cubic AlAs (110), t_film = 18.1 Å
functional: PBE+D3
electron affinity: 4.28 eV
lab value: AlAs (F-43m): electron affinity 3.5 eV (approximate value)

ordered Ga₀.₂Al₀.₈Sb (11-20) (space group R3m, no. 160), t_film = 8.8 Å
functional: DFT (PBE)
electron affinity: 4.04 eV

GaSe, freestanding sheet
functional: DFT (PBE)
electron affinity: 3.72 eV

YSc₂N₃ (010) (space group Immm, no. 71), t_film = 9.3 Å
functional: DFT (PBEsol)
electron affinity: 3.33 eV

ordered Ge₀.₅Si₀.₅O₂ (001) (space group P2₁, no. 4), t_film = 14.0 Å
functional: HSE06@PBE
electron affinity: 4.88 eV

rutile TiO₂ (110) (space group P4₂/mnm, no. 136), t_film = 13.0 Å
functional: r2SCAN+rVV10
electron affinity: 5.34 eV
lab value: TiO2 (rutile, P42/mnm): electron affinity 3.9 eV (approximate)

alpha-LiSiNO (100), t_film = 10.5 Å
functional: DFT (PBEsol)
electron affinity: 2.49 eV

Te₂Se (100) (space group C2, no. 5), t_film = 14.4 Å
functional: LDA+SOC
electron affinity: 4.41 eV

TiGeO₄ (010) (space group Cmmm, no. 65), t_film = 9.6 Å
functional: PBE0
electron affinity: 5.93 eV

ordered Hf₀.₅Ti₀.₅O₂ (100) (space group Pmma, no. 51), t_film = 3.9 Å
functional: DFT (PBEsol)
electron affinity: 4.36 eV

ordered CrOBr₀.₇₅Cl₀.₂₅, freestanding sheet
functional: PBE+U
remark: doubtful
electron affinity: 4.69 eV

Cd₃Se₂S (100) (space group Imm2, no. 44), t_film = 4.3 Å
functional: r2SCAN meta-GGA
electron affinity: 3.78 eV

SiO₂, (110)-oriented slab, with a thickness of about 12 Å
functional: PBEsol+D3(BJ)
electron affinity: 3.84 eV

scotlandite (PbSO₃), (010) surface, t_film = 8.0 Å
functional: DFT (PBE)
electron affinity: 3.42 eV

MgAl₂H₈ (space group P-3m1, no. 164), freestanding sheet, 1 monolayer
functional: PBEsol+D3(BJ)
electron affinity: 3.16 eV

ordered AlAs₀.₄Sb₀.₆ (100) (space group I-4m2, no. 119), t_film = 6.3 Å
functional: LAK
electron affinity: 4.92 eV

AlBP₂, freestanding sheet
functional: PBE0@PBE
electron affinity: 3.00 eV

GaAl₂P₂As (010) (space group Imm2, no. 44), t_film = 5.9 Å
functional: DFT-LDA
electron affinity: 5.26 eV

ZrO₂, (100)-oriented slab, with a thickness of about 9 Å
functional: BLYP
electron affinity: 2.06 eV

ZrS₂, freestanding sheet
functional: DFT (PBEsol)
electron affinity: 5.34 eV

InS (space group P6₃/mmc, no. 194), freestanding sheet, 1 monolayer
functional: PBE+D3(BJ)
electron affinity: 4.56 eV

ZnSnS₂ (space group R3m, no. 160), freestanding sheet, 3L
functional: DFT-LDA
remark: doubtful
electron affinity: 4.56 eV

ordered CuIn₀.₅Ga₀.₅O₂ (10-10) (space group P-3m1, no. 164), t_film = 8.2 Å
functional: revPBE+D3(BJ)
electron affinity: 4.41 eV

InSe (space group R3m, no. 160), freestanding sheet, 2L
functional: PBE+D3
electron affinity: 4.54 eV
lab value: InSe (layered, R3m): electron affinity 4.45 eV (few layers)